According to SevenNet-l3i5 (machine-learned potential), palladium dioxide (space group I41/amd) has a volume of 12.5 Å^3/atom.
At the PET-MAD-S 1.6 (machine-learned potential) level, InGa3C3 (space group P-6m2) shows a volume of 14.2 Å^3/atom.
At the GFN1-xTB (tight binding) level, ordered Ge0.5Si0.5C (space group R3m) (-0.5% biaxial strain parallel to (11-20)) shows a volume of 11.7 Å^3/atom.
According to PET-OMat-S (machine-learned potential), pyrite-type zinc diselenide (space group Pa-3) has a volume of 21.6 Å^3/atom.
According to rev-vdW-DF2, 1T-platinum diselenide has a volume of 21.1 Å^3/atom. When it is measured, the volume is 20.18 Å³/atom (diffraction).
According to PET-OMAD-S (machine-learned potential), VWSi4 (space group Cmmm) (+0.5% uniaxial strain along [100]) has a volume of 13.0 Å^3/atom.
According to GFN1-xTB (tight binding), Ga4Al3PAs6 (space group R3m) (at 3 GPa) has a volume of 21.8 Å^3/atom.
At the PBE+D3(BJ) level, Ag2HgIn2S5 (space group P3m1) shows a volume of 25.8 Å^3/atom.
At the revPBE level, L12 FeNi3 shows a volume of 11.4 Å^3/atom. When it is measured, the volume is 11.14 Å³/atom (diffraction).
According to PBE+D3(BJ), Ga6InAs3Sb4 (space group R3m) has a volume of 27.4 Å^3/atom.
According to PBEsol, ScInGaN3 (space group Imm2) (+1.2% biaxial strain in the (001) plane) has a volume of 13.7 Å^3/atom.
According to PBE, orthorhombic lanthanum chromite (spins antiparallel between neighbouring (001) planes) has a volume of 11.9 Å^3/atom. Experiment gives LaCrO3 (Pnma) a volume of 11.71 Å³/atom (298 K, diffraction).
At the PBEsol level, HfRuN2 (space group P-6m2) shows a volume of 10.7 Å^3/atom.
At the PBEsol level, Ti2NbCN2 (space group I4mm) shows a volume of 9.9 Å^3/atom.
According to PBE, ScTaO4 (space group Pnc2) (-0.8% uniaxial strain along [001]) has a volume of 11.9 Å^3/atom.
At the non-SCC DFTB (tight binding) level, silica (space group C2/c) shows a volume of 13.9 Å^3/atom. Measurements on it find a volume of 17.22 Å³/atom (diffraction).